DFT results

B1 strontium monosulfide by r2SCAN -> volume per atom 27.6 Å^3/atom [expt.: volume = 27.14 Å³/atom (diffraction)]
Ba3 Pt7 Sn2 (C2/m, No. 12), neutral vacancy on the platinum sublattice (6-fold site), 36-atom supercell by r2SCAN -> mean outward relaxation of the nearest neighbours around the defect 0.027 angstrom, maximum host-atom displacement 0.059 angstrom